Simulation summary

crystal & space group & system & theory & remark & result & experiment \\
\hline
ScGa$_2$AlN$_4$ & P3m1 & Sn substituting for Al (Sn$_{Al}$), 1 in 4 & PBE & - & calculated widest band gap in the vicinity of the Fermi level 1.835 eV; calculated ε(lowest unoccupied) − ε(highest occupied) 0.000 eV & - \\
InGaS$_2$ & P$\bar{6}$m2 & - & PBE+D3 & - & calculated widest band gap in the vicinity of the Fermi level 0.965 eV; calculated ε(lowest unoccupied) − ε(highest occupied) 0.965 eV & - \\
O3-type sodium chromium oxide & - & neutral vacancy on the Cr sublattice (V$_{Cr}$), 28-atom cell & r2SCAN & not the ground state & calculated widest band gap in the vicinity of the Fermi level 1.815 eV; calculated ε(lowest unoccupied) − ε(highest occupied) 0.426 eV & - \\
Zn$_4$TeSe$_3$ & P$\bar{4}$3m & In substituting for Zn (In$_{Zn}$), 1 in 16 & PW91 & - & calculated widest band gap in the vicinity of the Fermi level 0.563 eV; calculated ε(lowest unoccupied) − ε(highest occupied) 0.000 eV & - \\
kyanite (Al$_2$SiO$_5$) & - & Cd substituting for Al (Cd$_{Al}$) (site 3 of 4), 1 in 8 & PBEsol & - & calculated widest band gap in the vicinity of the Fermi level 4.455 eV; calculated ε(lowest unoccupied) − ε(highest occupied) 0.042 eV & undoped Al2SiO5 (kyanite, P-1): band gap = 9.4 eV (300 K, normal-incidence specular reflectance) \\
Y2TaNbO8 & C2 & neutral Ta-on-Nb antisite, 48-atom cell & HSE06@PBE & - & calculated widest band gap in the vicinity of the Fermi level 5.700 eV; calculated ε(lowest unoccupied) − ε(highest occupied) 5.700 eV & - \\
LiMnNbO$_4$ & P4$_3$22 & N substituting for O (N$_{O}$) (site 1 of 2), 1 in 16 & HSE06 & doubtful & calculated widest band gap in the vicinity of the Fermi level 1.299 eV & - \\
manganous sulfide (MnS) & I$\bar{4}$m2 & Zn substituting for Mn (Zn$_{Mn}$), 1 in 16 & r2SCAN & - & calculated widest band gap in the vicinity of the Fermi level 2.171 eV; calculated ε(lowest unoccupied) − ε(highest occupied) 2.171 eV & - \\
KAuCl4 & P21/c & Pt substituting for Au (site 2 of 2), 1 in 4 & LAK & - & calculated widest band gap in the vicinity of the Fermi level 0.991 eV; calculated ε(lowest unoccupied) − ε(highest occupied) 0.321 eV & - \\
Hf2IrAgSn2 & R3m & V substituting for Hf (4-fold site), 1 in 8 & LDA & - & calculated widest band gap in the vicinity of the Fermi level 0.266 eV; calculated ε(lowest unoccupied) − ε(highest occupied) 0.000 eV & - \\
zinc aluminum selenide (ZnAl$_2$Se$_4$) & I$\bar{4}$ & - & PBE+D3 & - & calculated widest band gap in the vicinity of the Fermi level 2.274 eV; calculated ε(lowest unoccupied) − ε(highest occupied) 2.274 eV & band gap = 3.52 eV (at 13 K, by optical spectroscopy, on a single crystal) \\
vanadium oxymonochloride (VOCl) & Pmmn & Se substituting for Cl (Se$_{Cl}$), under +1.5% of biaxial strain in the (001) plane, 25% Se & PBE0 & doubtful & calculated widest band gap in the vicinity of the Fermi level 0.656 eV; calculated ε(lowest unoccupied) − ε(highest occupied) 0.656 eV & undoped VOCl (Pmmn): band gap = 2.0 eV (bulk) \\
ScCu2GaO4 & P-3m1 & Cd substituting for Ga, 1 in 4 & r2SCAN & - & calculated widest band gap in the vicinity of the Fermi level 1.586 eV; calculated ε(lowest unoccupied) − ε(highest occupied) 0.000 eV & - \\
Ga7Te10 & R32 & neutral Te vacancy (site 5 of 5), 34-atom cell & PBE & - & calculated widest band gap in the vicinity of the Fermi level 0.751 eV; calculated ε(lowest unoccupied) − ε(highest occupied) 0.751 eV & - \\
rutile tin(IV) oxide & P4$_2$/mnm & - & PBEsol & - & calculated widest band gap in the vicinity of the Fermi level 0.876 eV; calculated ε(lowest unoccupied) − ε(highest occupied) 0.876 eV & band gap = 3.6 eV (n-type) \\
CdZn$_5$S$_3$Se$_3$ & P3m1 & P substituting for S (P$_{S}$) (site 2 of 3), 1 in 9 & HSE06 & doubtful: a missing or small moment may come from starting with too little spin, or none & calculated widest band gap in the vicinity of the Fermi level 1.955 eV; total spin moment per cell 0.000 μB; maximum local spin moment 0.000 μB & - \\
Hf$_2$GeSiO$_8$ & I$\bar{4}$ & - & PBEsol & - & calculated widest band gap in the vicinity of the Fermi level 4.516 eV; calculated ε(lowest unoccupied) − ε(highest occupied) 4.516 eV & - \\
HfSi$_3$O$_8$ & C2/m & neutral antisite Hf on the Si sublattice (Hf$_{Si}$) (site 1 of 2), 24-atom cell & HSE06@PBE & - & calculated widest band gap in the vicinity of the Fermi level 6.256 eV; calculated ε(lowest unoccupied) − ε(highest occupied) 6.256 eV & - \\
L-antimony(III) oxide fluoride & - & - & HSE06@PBE & - & calculated widest band gap in the vicinity of the Fermi level 4.211 eV; calculated ε(lowest unoccupied) − ε(highest occupied) 4.211 eV & - \\
In3GaP3As & Cm & Cd substituting for In (site 2 of 3), 1 in 12 & PBEsol & - & calculated widest band gap in the vicinity of the Fermi level 0.365 eV; calculated ε(lowest unoccupied) − ε(highest occupied) 0.000 eV & - \\
Ga3AlAs4 & Pmm2 & - & HSE06@PBE & - & calculated widest band gap in the vicinity of the Fermi level 1.473 eV; calculated ε(lowest unoccupied) − ε(highest occupied) 1.473 eV & Ga0.75Al0.25As (alloy, F-43m): band gap = 1.81 eV (film, 300 K, direct, reflectivity) \\
chalcopyrite BeSiN2 & I-42d & - & PBEsol & - & calculated widest band gap in the vicinity of the Fermi level 3.417 eV; calculated ε(lowest unoccupied) − ε(highest occupied) 3.417 eV & - \\
TiSn$_2$SSe$_5$ & P3m1 & neutral antisite S on the Se sublattice (S$_{Se}$) (site 4 of 5), 36-atom cell & r²SCAN+rVV10 & - & calculated widest band gap in the vicinity of the Fermi level 0.220 eV; calculated ε(lowest unoccupied) − ε(highest occupied) 0.220 eV & - \\
Sc$_2$GaAlO$_6$ & R3 & - & PBE & - & calculated widest band gap in the vicinity of the Fermi level 4.423 eV; calculated ε(lowest unoccupied) − ε(highest occupied) 4.423 eV & - \\